* Ca2ZnN2 (I4/mmm), +1.6% biaxial strain in the (001) plane: DFT (PBEsol) (remark: doubtful) relative permittivity ε<sub>r</sub> (electronic contribution, averaged over directions) 6.396, directionally averaged long-wavelength refractive index 2.529
* MgInSe2I (P2/m): DFT (PBEsol) (remark: doubtful) relative permittivity ε<sub>r</sub> (electronic contribution, averaged over directions) 8.037, directionally averaged long-wavelength refractive index 2.835
* AlN (Fm-3m), +3.6% shear strain between [001] and [110]: PBE+D3(BJ) relative permittivity ε<sub>r</sub> (electronic contribution, averaged over directions) 5.153; vs measured: unstrained AlN (P63mc): electronic permittivity = 4.6
* NaCl-type caesium bromide: PBE+D3(BJ) relative permittivity ε<sub>r</sub> (electronic contribution, averaged over directions) 2.578, directionally averaged long-wavelength refractive index 1.606, birefringence (n<sub>e</sub> − n<sub>o</sub>) 0.000; vs measured: CsBr (Pm-3m): electronic permittivity = 2.83 (low temperature), refractive index = 1.669 (n infinity, electronic long-wavelength limit)
* O2-LiCoO2 (P63mc), -2.25% biaxial strain in the (0001) plane, other dimensions held: DFT (PBEsol) (remark: doubtful) relative permittivity ε<sub>r</sub> (electronic contribution, averaged over directions) 8.619, directionally averaged long-wavelength refractive index 2.936
* rhombohedral K<sub>4</sub>CdP<sub>2</sub> (R-3m, No. 166), under uniaxial strain of -1.6% in the [11-20] direction: DFT (PBEsol) (remark: doubtful) relative permittivity ε<sub>r</sub> (electronic contribution, averaged over directions) 4.976, directionally averaged long-wavelength refractive index 2.231
* ZrSiC2 (R3m): DFT (PBEsol) (remark: doubtful) relative permittivity ε<sub>r</sub> (electronic contribution, averaged over directions) 14.75, directionally averaged long-wavelength refractive index 3.841
* wurtzite gallium monophosphide, under uniaxial strain of +1.2% in the [11-20] direction: DFT (PBE) (remark: doubtful) relative permittivity ε<sub>r</sub> (electronic contribution, averaged over directions) 10.38; vs measured: unstrained GaP (cubic, F-43m): electronic permittivity = 9.1
* InAlN2 (P3m1): DFT (PBEsol) (remark: doubtful) relative permittivity ε<sub>r</sub> (electronic contribution, averaged over directions) 6.625, directionally averaged long-wavelength refractive index 2.574
* trigonal ordered Sn<sub>0.5</sub>Si<sub>0.5</sub>C (P3m1, No. 156): DFT (PBE) relative permittivity ε<sub>r</sub> (electronic contribution, averaged over directions) 8.111, directionally averaged long-wavelength refractive index 2.848, birefringence (n<sub>e</sub> − n<sub>o</sub>) 0.148
* tetragonal Al<sub>3</sub>As<sub>2</sub>Sb (I-4m2, No. 119): DFT (PBEsol) (remark: doubtful) relative permittivity ε<sub>r</sub> (electronic contribution, averaged over directions) 10.72
* zinc-blende BeSe (F-43m): PBE+D3(BJ) relative permittivity ε<sub>r</sub> (electronic contribution, averaged over directions) 6.059, directionally averaged long-wavelength refractive index 2.461, birefringence (n<sub>e</sub> − n<sub>o</sub>) 0.000; vs measured: electronic permittivity = 6.1
* 4H diamond (carbon) (P6<sub>3</sub>/mmc, No. 194), +1.6% [0001] uniaxial strain, lateral dimensions fixed: DFT-LDA relative permittivity ε<sub>r</sub> (electronic contribution, averaged over directions) 5.819, directionally averaged long-wavelength refractive index 2.412, birefringence (n<sub>e</sub> − n<sub>o</sub>) 0.084; vs measured: unstrained C (diamond, Fd-3m): electronic permittivity = 5.7 (square of refractive index), refractive index = 2.4172 (yellow light); unstrained C (graphite, P63/mmc): size of the birefringence = 0.5 (single crystal)
* cubic stannic sulfide (Fd-3m, No. 227), (001) in-plane biaxial strain of +1%, no out-of-plane cell relaxation: DFT (PBE) (remark: doubtful) relative permittivity ε<sub>r</sub> (electronic contribution, averaged over directions) 6.963; vs measured: unstrained SnS2 (P-3m1): electronic permittivity = 7.6 (in the basal plane)
* rock-salt sodium hydride: PBE+D3 relative permittivity ε<sub>r</sub> (electronic contribution, averaged over directions) 3.140, directionally averaged long-wavelength refractive index 1.772, birefringence (n<sub>e</sub> − n<sub>o</sub>) 0.000; vs measured: refractive index = 1.47 (B1, at 589 nm)
* HgInGaTe4 (I-4): r2SCAN meta-GGA (remark: doubtful) relative permittivity ε<sub>r</sub> (electronic contribution, averaged over directions) 9.434, directionally averaged long-wavelength refractive index 3.071